As measured, GaAs (F-43m) has a highest zone-centre phonon of 269.1 cm⁻¹ (polycrystal, 295 K, micro-Raman).
Task: estimate the PBEsol result for zinc-blende gallium monoarsenide (remark: without LO-TO splitting).
Answer: highest Γ-point phonon frequency 263 1/cm

Task: estimate the LDA result for Sn2CGe [#156] (remark: without LO-TO splitting).
Answer: highest Γ-point phonon frequency 536 1/cm

Experiment gives Al2O3 (R-3c) a highest zone-centre phonon of 751 cm⁻¹ (corundum, ceramic, Raman backscattering).
Q: What does PBEsol give for alpha-Al2O3 [R-3c] (remark: without LO-TO splitting)?
A: The highest Γ-point phonon frequency is 734 1/cm.

Task: estimate the PBEsol result for InTlTe [#62] (remark: without LO-TO splitting).
Answer: highest Γ-point phonon frequency 96 1/cm

Task: estimate the SevenNet-0 (machine-learned potential) result for HgMg7S6Te2 [#156] (remark: without LO-TO splitting).
Answer: highest Γ-point phonon frequency 356 1/cm

Experimentally, unstrained GaN (P63mc) has a highest zone-centre phonon of 692 cm⁻¹ (300 K, inelastic x-ray scattering).
Q: What does PBE give for wurtzite GaN [P63mc] (+2.4% biaxial strain in the (0001) plane) (remark: without LO-TO splitting)?
A: The highest Γ-point phonon frequency is 637 1/cm.

Q: What does PBEsol give for GaAlO3 [#160] (remark: without LO-TO splitting)?
A: The highest Γ-point phonon frequency is 769 1/cm.

Q: What does PBE give for a sheet of GeSe (+1.5% biaxial strain in its plane) (remark: without LO-TO splitting)?
A: The highest Γ-point phonon frequency is 235 1/cm.

When unstrained Te (crystalline tellurium (helical chains), P3121) is measured, the highest zone-centre phonon is 144 cm⁻¹ (Raman spectroscopy).
Q: What does PBE+D3(BJ) give for trigonal tellurium [#152] (-1.5% biaxial strain in the (0001) plane) (remark: without LO-TO splitting)?
A: The highest Γ-point phonon frequency is 123 1/cm.

Task: estimate the EAM (force field) result for MoAg [#11] (remark: doubtful; without LO-TO splitting).
Answer: highest Γ-point phonon frequency 190 1/cm

Measurements on Ge0.25Si0.75 (diamond-type random alloy, Fd-3m) find a highest zone-centre phonon of 502 cm⁻¹ (film, 300 K, Raman scattering).
Task: estimate the PBEsol result for ordered Ge0.25Si0.75 [#115] (+2% biaxial strain in the (100) plane, other dimensions held) (remark: without LO-TO splitting).
Answer: highest Γ-point phonon frequency 470 1/cm

Task: estimate the PET-OMat-S (machine-learned potential) result for CrTiWN3 [P3m1] (remark: without LO-TO splitting).
Answer: highest Γ-point phonon frequency 580 1/cm

Task: estimate the SevenNet-l3i5 (machine-learned potential) result for LaPrCF [#160] (remark: without LO-TO splitting).
Answer: highest Γ-point phonon frequency 372 1/cm

Task: estimate the MACE-MPA-0 (machine-learned potential) result for Sr2TiNbO6 [#123] (remark: without LO-TO splitting).
Answer: highest Γ-point phonon frequency 562 1/cm

Task: estimate the PET-OMat-S (machine-learned potential) result for Ba3Sr3Ge2S2 [#115] (remark: without LO-TO splitting).
Answer: highest Γ-point phonon frequency 277 1/cm

Q: What does PET-OMat-S (machine-learned potential) give for GaYN2 [#115] (remark: without LO-TO splitting)?
A: The highest Γ-point phonon frequency is 577 1/cm.

Q: What does MACE-MPA-0 (machine-learned potential) give for lanthanum lutetium oxide [#167] (remark: without LO-TO splitting)?
A: The highest Γ-point phonon frequency is 633 1/cm.

Task: estimate the rigid-ion Morse (force field) result for Mg4GeSiO8 [#216] (remark: without LO-TO splitting).
Answer: highest Γ-point phonon frequency 896 1/cm

Task: estimate the RPBE result for Zn2SeTe [R3m] (remark: without LO-TO splitting).
Answer: highest Γ-point phonon frequency 188 1/cm

In the lab, unstrained SiZrO4 (zircon, tetragonal, I41/amd) shows a highest zone-centre phonon of 1008 cm⁻¹ (Raman spectroscopy).
Q: What does rigid-ion Morse (force field) give for SiZrO4 [I-4m2] (-3.6% biaxial strain in the (001) plane) (remark: doubtful: it relaxed to a cell whose proportions differ from the given one's by over 8%; without LO-TO splitting)?
A: The highest Γ-point phonon frequency is 1114 1/cm.

Q: What does PBE give for δ-titanium(II) hydride [#225] (at 3 GPa) (remark: without LO-TO splitting)?
A: The highest Γ-point phonon frequency is 1313 1/cm.

Q: What does PET-OMAD-S (machine-learned potential) give for rock-salt titanium(IV) carbide [#225] (remark: without LO-TO splitting)?
A: The highest Γ-point phonon frequency is 519 1/cm.

Task: estimate the PBEsol result for ordered Cd0.5Hg0.5S [#115] (-1.5% biaxial strain in the (001) plane) (remark: without LO-TO splitting).
Answer: highest Γ-point phonon frequency 285 1/cm

Task: estimate the r²SCAN result for a 2D form of ordered In0.5Ga0.5Se (remark: without LO-TO splitting).
Answer: highest Γ-point phonon frequency 270 1/cm